WNbS$_{4}$, freestanding sheet | LDA | vacuum work function 6.12 eV
PtNi2 [P-3m1], neutral Ni-on-Pt antisite, 27-atom cell | GGA-PBE | average outward relaxation of the first-neighbor shell around the defect -0.030 Å | maximum host-atom displacement 0.034 Å
Sc3InN4 [R-3m], (11-20) surface, 6.5 Å film | GGA-PBE | mean nearest-neighbour distance 2.097 Å | extent of the slab's atomic coordinates along the surface normal 4.852 Å | shortest interatomic contact 2.054 Å
GaMg$_{6}$Sb [No. 25], bismuth on the antimony site (BiSb), substitution level 1/4 | r²SCAN | a-axis lattice constant 5.069 Å | length of lattice vector b 6.232 Å | unit-cell parameter c 5.517 Å | average of the 12 shortest interatomic distances from the doping site 3.188 Å | change in cell volume per atom 0.945 %
zinc-blende ZnS [F-43m] | HSE | theoretical E$_{g}$ 3.47 eV; vs experiment: band gap = 3.6 eV (β, 0 K)
SiGe [No. 119], aluminum on the silicon site (AlSi) (next to 2 Ge and 2 Si), substitution level 1/15 | LDA | theoretical maximum bandgap in the neighbourhood of the Fermi energy 0.336 eV | theoretical HOMO-LUMO energy gap ΔE$_{HL}$ 0.000 eV; vs experiment: Si0.5Ge0.5 (alloy, amorphous): optical gap = 1.43 eV (film, hydrogenated a-Si,Ge:H, about 50 at.% Ge, magnetron sputtered, Tauc plot)
In4GaAs2Sb3 [R3m], (11-20) surface, 4.4 Å film | GGA-PBE | conduction band minimum below the vacuum level 3.47 eV
Zn$_{2}$CuAs$_{2}$O$_{8}$ [No. 2] | PBEsol0 | maximum site-projected spin moment 0.754 Bohr magnetons
(101)-oriented phi-In$_{2}$Ag surface [No. 140], film 6.7 angstroms in thickness | r²SCAN | theoretical E$_{g}$ 0.00 eV; vs experiment: bulk In2Ag (C16, I4/mcm): band gap = 0 eV (a metal, no gap)
(110)-oriented NiPtGeSi surface [No. 99], film 4.7 angstroms in thickness | GGA-PBE | electronic density of states near the Fermi level (within about 0.2 eV) 0.253 states/eV per atom
(10$\bar{1}$0)-oriented wurtzite MgSe surface, film 14.6 angstroms in thickness | r²SCAN+D3(BJ) | ionisation energy 6.51 eV
CdSnI3Br [Cm] | LDA | m$_{h}$* (harmonic average over directions) 0.810 mₑ
rhombohedral LaAlO3 [R-3c] | LDA | a-axis lattice constant 5.309 Å | unit-cell parameter c 12.95 Å | density ρ 6.742 g/cc | mean nearest-neighbour distance 2.002 Å | mean separation ⟨d⟩ between lanthanum and its 12 closest neighbors 2.654 Å; vs experiment: a = 3.79 Å (rhombohedrally distorted perovskite, pseudo-cubic cell), density = 6.532 g/cm³ (perovskite, from unit-cell volume)
beta-Sn3N4 [P63/m], (0001) surface, 8.6 Å film | r²SCAN | ionisation energy 5.92 eV; vs experiment: Sn3N4 (Fd-3m): ionisation energy = 5.9 eV (film)
orthorhombic PdS$_{2}$ [No. 61], bromine on the sulfur site (BrS), substitution level 1/16 | r²SCAN | electronic density of states near the Fermi level (within about 0.4 eV) 0.219 states/eV per atom
NbTaAsP [No. 44] | rev-vdW-DF2 (remark: doubtful) | mean carrier speed at the Fermi energy 3.143 10⁵ m/s
BP [P3m1], O substituting for P (site 1 of 2), 1 in 18 | rev-vdW-DF2 | a-axis lattice constant 3.174 Å | unit-cell parameter c 7.083 Å | average of the 3 shortest interatomic distances from the doping site 1.596 Å | change in cell volume per atom -3.049 %
WNbSe$_{2}$Te$_{2}$ [No. 156], vanadium on the tungsten site, substitution level 1/4 | PBE+D3(BJ) | a-axis lattice constant 3.462 Å | unit-cell parameter c 13.02 Å | average of the 6 shortest interatomic distances from the doping site 2.597 Å | change in cell volume per atom -0.282 %
(100)-oriented D022 Al$_{3}$V surface, film 3.8 angstroms in thickness | GGA-PBE | mean nearest-neighbour distance 2.627 Å | extent of the slab's atomic coordinates along the surface normal 1.934 Å | shortest interatomic contact 2.552 Å
NbTaLiNaO$_{6}$ [No. 5], neutral interstitial copper (Cu$_\text{i}$), 30-atom supercell, elemental reference states | r²SCAN (remark: doubtful: it includes the strain energy of another functional's geometry) | defect formation energy 2.63 eV
MnCu5 [P2/m], (001) surface, 6.3 Å film | GGA-PBEsol | vacuum work function 4.74 eV
W3Ge2Si4 [C2/m], (010) surface, 9.2 Å film | r²SCAN | vacuum work function 4.43 eV
GeSb2S2Te2 [R3m], sheet, 1 layer | HSE | theoretical smallest valence-to-conduction band gap at the same k-point 1.392 eV
BiSbSTe2 [R3m] | optB88-vdW | theoretical E$_{g}$ 0.55 eV
GaAlN$_{2}$ [No. 8] | GGA-PBE | average high-frequency dielectric constant 5.188 | directionally averaged long-wavelength refractive index 2.278; vs experiment: Al0.5Ga0.5N (alloy, P63mc): electronic permittivity = 4.4 (film, in the basal plane, infrared ellipsometry)
Al5P3As2 [Imm2], (100) surface, 4.0 Å film | HSE06@PBE | ionisation energy 6.35 eV
(001)-oriented IrWO$_{4}$ surface [No. 14], film 5.2 angstroms in thickness | r²SCAN | specific surface energy 0.86 J/m2
SnGeSSe [No. 160] | PET-MAD-S 1.6 (machine-learned potential) (remark: doubtful: it relaxed to a cell whose proportions differ from the given one's by over 8%; without LO-TO splitting) | ω$_{max}$(Γ) 241 cm^-1
SnO$_{2}$ [No. 154] | SevenNet-l3i5+D3(BJ) (machine-learned potential) | formation enthalpy -1.37 eV per atom; vs experiment: SnO2 (cassiterite, P42/mnm): formation enthalpy = -581 kJ/mol (298 K)
WTaO$_{4}$ [No. 65], neutral tungsten antisite on the tantalum site (WTa), 24-atom supercell, elemental reference states | r²SCAN (remark: doubtful) | defect formation energy 1.40 eV
Sn$_{2}$Hf$_{2}$Se$_{3}$S$_{5}$ [No. 8] | optB88-vdW (remark: doubtful: it includes the strain energy of another functional's geometry) | formation enthalpy -1.00 eV per atom
(111)-oriented cubic Ag$_{2}$O surface, film 10.9 angstroms in thickness | GGA-PBEsol | specific surface energy 0.60 J/m2